DFT results

formula & space group & case & observed & method & remark & result \\
\hline
Sc2S2Se & Immm & (100) surface, 7.4 Å film & - & r2SCAN & - & valence band maximum below the vacuum level 5.4 eV \\
rock-salt AlP & - & - & AlP (F-43m): band gap 2.5 eV (4 K, excitonic edge of the indirect gap) & HSE06 & - & calculated bandgap energy 0.0 eV \\
(110) Sc$_5$Co$_4$Ga surface & P4/mmm, no. 123 & 4.4 Å film & - & HSEsol & - & calculated bandgap energy 0.0 eV \\
MgNiSi & Pnma, no. 62 & - & - & LDA & doubtful: it includes the strain energy of another functional's geometry & heat of formation -0.5 eV atom⁻¹ \\
ZnNi$_2$Se$_4$ & I4$_1$/amd, no. 141 & Zn$_{\mathrm{Ni}}^{×}$ defect, 28-atom cell & - & r2SCAN+rVV10 & - & electronic density of states near the Fermi level (within about 0.4 eV) 0.548 states/eV per atom \\
Ba$_2$YAg$_3$Bi$_4$ & P-4m2, no. 115 & H$_{\mathrm{i}}^{×}$ defect, 30-atom cell & - & HSE06 & - & electronic density of states near the Fermi level (within about 0.4 eV) 0.257 states/eV per atom \\
(11-20) LiAuH$_2$ surface & R-3m, no. 166 & 11.0 Å film & - & r2SCAN & - & valence band maximum below the vacuum level 4.9 eV \\
K$_4$AuCuP$_2$ & C2/m, no. 12 & - & - & HSE06 & - & heat of formation -0.5 eV atom⁻¹ \\
CaBi2S4 & R-3m & sheet, 2 layers & - & r2SCAN & - & conduction band minimum below the vacuum level 4.8 eV \\
tetragonal BaMoO$_4$ & - & Ce$_{\mathrm{Ba}}$ defect, 1 in 4 & - & RS-DDH & - & calculated energy gap between occupied and unoccupied states 0.000 eV; total spin magnetic moment of the cell 2 μ_B; max. atomic spin moment m$_s$ 0.996 μ_B \\
MgCd$_5$La$_8$Ge$_2$ & I4/mmm, no. 139 & - & - & r2SCAN & - & volume per atom 29 Å^3/atom \\
(11-20) Ca$_2$MgO$_3$ surface & P-3m1, no. 164 & 6.5 Å film & - & sX-LDA & - & valence band maximum below the vacuum level 5.0 eV \\
(101) La$_4$RhPd surface & P4/mcc, no. 124 & 4.7 Å film & - & PBEsol & - & surface formation energy 0.8 J m⁻² \\
BaMoSbO6 & P312 & - & - & SCAN+rVV10 & - & electronic density of states near the Fermi level (within about 0.4 eV) 0.247 states/eV per atom \\
(100) SrSeO$_3$ surface & P2$_1$/m, no. 11 & 4.2 Å film & - & HSE12 & - & calculated bandgap energy 5.9 eV \\
rhombohedral LaAlO$_3$ & R-3c, no. 167 & Er$_{\mathrm{La}}$ defect, 1 in 8 & - & HSE06 & - & calculated energy gap between occupied and unoccupied states 5.050 eV; total spin magnetic moment of the cell 3 μ_B; max. atomic spin moment m$_s$ 2.973 μ_B \\